DFT results

When HfO8SrV2 (space group #12) is calculated with PET-OMat-S (machine-learned potential), the min. optical phonon freq. at Γ (imag. as negative) is 51.88 cm^-1. We ran DFT (LDA) on AsCaMgSbSr (space group #36) and found that its hole effective mass mh* harmonically averaged over directions is 0.472 m0. When GaPd5Zr (space group #123) is calculated with DFT (r2SCAN), the density of states N(E) averaged over approximately EF ± 0.2 eV is 0.161 states/eV per atom. When CuSn (space group P21/m) is calculated with BEEF-vdW, the cell volume per atom is 19.4 A^3/atom. When CuSn (P63/mmc) is measured, the volume is 19.33 Å³/atom (diffraction). When S6Te2V3W (space group #156) is calculated with optB86b-vdW, the density of states N(E) averaged over approximately EF ± 0.4 eV is 0.430 states/eV per atom, the spin polarisation in the vicinity of the Fermi level is -31.23 % and the maximum spin magnetic moment on a single atom is 0.808 Bohr magnetons. We ran DFT (r2SCAN) on As2Lu6PSb3 (space group #12) and found that its min. optical phonon freq. at Γ (imag. as negative) is 69.28 cm^-1. We ran optB88-vdW on tungsten digermanide (space group #139) (+0.5% uniaxial strain along [110]) and found that its min. optical phonon freq. at Γ (imag. as negative) is 147.9 cm^-1. We ran r2SCAN+rVV10 on molybdenum dichloride dioxide (space group #26) and found that its highest phonon frequency at q = 0 for the cell used in the calculation is 984.4 cm^-1.